[SevenNet-0 (machine-learned potential)] ErSeF in P4/nmm, no. 129 (remark: without LO-TO splitting): ω_max(Γ) = 278 cm^-1
[r2SCAN] AgAlO2 in Pna21, +3% uniaxial strain along [001] (remark: without LO-TO splitting): ω_max(Γ) = 853 cm^-1 [measured: unstrained AgAlO2 (3-layer polytype, R-3m): highest zone-centre phonon 711 cm⁻¹ (powder, Raman)]
[LDA] CsKPH in P3m1, no. 156 (remark: doubtful: it relaxed to a cell whose proportions differ from the given one's by over 8%; without LO-TO splitting): ω_max(Γ) = 2049 cm^-1
[HSE06] Al3Rh2 in P-3m1, no. 164 (remark: without LO-TO splitting): ω_max(Γ) = 348 cm^-1